First-principles data

At the r²SCAN level, Al$_{2}$Ga$_{3}$N$_{5}$ (space group R3m) shows a cell volume per atom of 11.0 Å^3/atom.

At the r²SCAN level, AlLaPbO$_{4}$ (space group I4mm) shows a mass per unit volume of 8.017 g/cm3, a ⟨d$_{NN}$⟩ of 2.100 angstrom, a lattice parameter a of 3.782 angstrom, a lattice constant c of 12.66 angstrom and a Pb-site bond length averaged over the 9 nearest neighbours of 2.676 angstrom.

According to PBE, PdCo3 (space group R-3m) (-2.25% biaxial strain in the (0001) plane) has a lattice parameter a of 2.537 angstrom, a lattice constant c of 25.41 angstrom, a mass per unit volume of 9.962 g/cm3, a ⟨d$_{NN}$⟩ of 2.485 angstrom, a distance from palladium to the closest atom in its first coordination shell of 2.537 angstrom and a distance from palladium to the furthest atom in its first coordination sphere of 2.684 angstrom.

According to PBE, Ni$_{3}$Pt$_{3}$Fe$_{2}$ (space group P4mm) (remark: doubtful: it includes the strain energy of another functional's geometry) has an E$_{form}$ of -0.14 eV/atom.

According to r²SCAN, SnSi$_{3}$C$_{2}$Ge$_{2}$ (space group Pm) (strained +1.2% in shear between [001] and [010]) (remark: doubtful: the k-mesh, or the interpolation on it, may be too coarse) has an electronic DOS in a window of about ±0.2 eV centered on the Fermi energy of 0.209 states/eV per atom.

According to PBE, sodium hexafluorophosphate (space group Fm-3m) (remark: doubtful) has a directional harmonic mean hole mass ⟨1/m$_{h}$*⟩⁻¹ of 6.864 m_e.

According to PET-OMAD-S (machine-learned potential), LiRuCd2 (space group Fm-3m) has a cell volume per atom of 16.2 Å^3/atom.

According to PET-OMAD-S (machine-learned potential), Al$_{3}$P$_{2}$As (space group P3m1) (remark: without LO-TO splitting) has a highest Γ-point phonon frequency of 429 1/cm.

At the HSE06@PBE level, GaInO$_{3}$ II (at a pressure of 3 GPa) shows a theoretical VBM–CBM gap of 3.29 eV. Measurements on GaInO3 (β-Ga2O3 type, C2/m) at ambient pressure find a band gap of 3.3 eV (approximate).

At the LDA level, Cu3Sn (space group P63/mmc) (-2% biaxial strain in the (0001) plane) shows a relative change in the (0001) interplanar spacing of 1.985 %.

At the PBE+D3(BJ) level, Ga4Te3Se (space group P3m1) (remark: without LO-TO splitting) shows a highest Γ-point phonon frequency of 291 1/cm.

According to B3PW91, In$_{2}$AsSb (space group P3m1) (at a pressure of 4.5 GPa) has a theoretical VBM–CBM gap of 0.00 eV. Experiment gives InAs0.50Sb0.50 (alloy, zinc blende, F-43m) a band gap of 0.11 eV (film, 5 K, magneto-infrared transmission).

According to r²SCAN, iron monoboride (space group Cmcm) has a net spin moment of 1.03 Bohr magnetons per atom. Experiment gives FeB (beta-FeB type, Pnma) a saturation moment per atom of 0.55 μB (4 K, magnetometry).

According to HSE06@PBE, tantalum dioxyfluoride (space group P4/mmm) (ε_[001] = -1.2%, uniaxial) has a theoretical E$_{g}$^dir of 4.328 eV. Measurements on unstrained TaO2F (perovskite-type with empty A site, Pm-3m) find a band gap of 4.1 eV (powder, diffuse reflectance).

At the PBE+D3(BJ) level, K4AgAuBi2 (space group C2/m) (+1% biaxial strain in the (100) plane) (remark: doubtful) shows a directional harmonic mean hole mass ⟨1/m$_{h}$*⟩⁻¹ of 1.316 m_e.

At the PBE level, PtHfSi (space group Pnma) shows a theoretical VBM–CBM gap of 0.00 eV.

According to PBE, MoW$_{2}$S$_{4}$Se$_{2}$ (space group Cm) (remark: doubtful: it includes the strain energy of another functional's geometry) has an E$_{form}$ of -0.76 eV/atom.

At the PBE level, NiPtGeSi (space group P2$_{1}$/m) (-2.25% biaxial strain parallel to (100)) shows a theoretical VBM–CBM gap of 0.00 eV.

At the PBE+D3 level, silicon diselenide (space group Ibam) (ε_[001] = -3.6%, uniaxial) shows a cell volume per atom of 27.9 Å^3/atom. As measured, unstrained SiSe2 (Ibam) has a volume of 28.25 Å³/atom (diffraction).

At the r²SCAN level, TiNaSSe (space group Pmm2) (under biaxial strain of +3% in the (001) plane, other dimensions fixed) shows a net spin moment of 0.25 Bohr magnetons per atom.

At the PBEsol level, Co3O4 (space group Fd-3m) shows a lattice parameter a of 7.972 angstrom, a mass per unit volume of 6.313 g/cm3, a ⟨d$_{NN}$⟩ of 1.897 angstrom, a distance from oxygen to the closest atom in its first coordination shell of 1.895 angstrom and a distance from oxygen to the furthest atom in its first coordination sphere of 1.900 angstrom. Experimentally, Co3O4 (Fd-3m) has a = 8.083 Å (normal spinel, powder XRD) and a density of 6.07 g/cm³ (spinel).

According to r²SCAN+rVV10, Ge$_{2}$S$_{3}$Se (space group P3m1) has an electronic DOS in a window of about ±0.4 eV centered on the Fermi energy of 0.117 states/eV per atom.

According to PBEsol, YAgCs$_{2}$Cl$_{6}$ (space group Fm-3m) (ε_[001] = +3%, uniaxial) has a cell volume per atom of 29.9 Å^3/atom.

According to PBEsol, NbTa$_{2}$N$_{3}$ (space group P-6) (remark: doubtful) has an electronic DOS in a window of about ±0.2 eV centered on the Fermi energy of 0.111 states/eV per atom.